Calculated properties

* CsPbInCl₆ (space group P312), +0.75% biaxial strain in the (0001) plane: HSE06 theoretical energy gap 4.6 eV
* MgHg₂Zn₃Te₆ (space group Pmm2), at 2 GPa: PBEsol+D3 theoretical energy gap 0.9 eV
* BaCrS₂ (space group P4/nmm), -1.5% biaxial strain in the (001) plane: TM theoretical energy gap 0.0 eV
* HfZr₂Ni₄Ge₂Si₂ (space group Immm): r²SCAN theoretical energy gap 0.0 eV
* C10H10Br4 (space group P21/c): HISS theoretical energy gap 4.2 eV
* CdSnO₂ (space group Pmm2), at 16 GPa: rVV10 theoretical energy gap 0.0 eV
* Zr₄HfAlN₆ (space group C2/m), +1% biaxial strain in the (001) plane, other dimensions held: HISS theoretical energy gap 0.0 eV
* Zn₃P₂O₈ (space group P1̄), -2.25% uniaxial strain along [010]: GW (G0W0@r2SCAN) (remark: doubtful: the pseudopotential, basis or grid may have caused an error) theoretical energy gap 6.1 eV
* HfFeCd₄ (space group F4̄3m), on the lattice of HfFeZn4: HISS (remark: doubtful: the gap is so narrow that the bands may be crossed or inverted) theoretical energy gap 0.1 eV
* ordered In₀.₂Sc₀.₈N (space group I4/m), +1.5% biaxial strain in the (001) plane: optB88-vdW theoretical energy gap 1.0 eV
* Ba₂Pt₂Pd₂P₃ (space group I4̄m2), on the lattice of Ca2Pt2Pd2P3: HSE12s theoretical energy gap 0.0 eV
* AgCuS (space group Cmcm): HSE06 theoretical energy gap 1.1 eV [experimental value: AgCuS (room-temperature orthorhombic (beta), Cmc21): band gap = 0.9 eV (optical diffuse reflectance)]
* W₅Co (space group Cmmm): LDA theoretical energy gap 0.0 eV
* LaPtSbO₆ (space group P312): revM06 theoretical energy gap 6.5 eV
* ZrPdCuIn (space group F4̄3m): LDA theoretical energy gap 0.0 eV
* Ni₃Sn₂Sb (space group Cmcm): HSE06 theoretical energy gap 0.0 eV
* AgNCO (space group Cm): r2SCAN+D3(BJ) theoretical energy gap 2.6 eV
* SrRhO3 (space group P63/mmc): LDA theoretical energy gap 0.0 eV
* CdGeTeO₆ (space group P312): B1WC theoretical energy gap 3.5 eV
* In₅GaP₄Sb₂ (space group Pmm2): M06-HF theoretical energy gap 5.1 eV
* Pb₃Ge₅Se₂Te₆ (space group Cm), +0.5% uniaxial strain along [100]: HSE06 theoretical energy gap 0.7 eV
* FeAlO₄ (space group I4₁md): OFR2 theoretical energy gap 0.0 eV
* Ni₅CuGe₂ (space group R3̄m): PBEsol theoretical energy gap 0.0 eV
* MgMn₃Hg₂Te₆ (space group C2): HSE06 theoretical energy gap 1.3 eV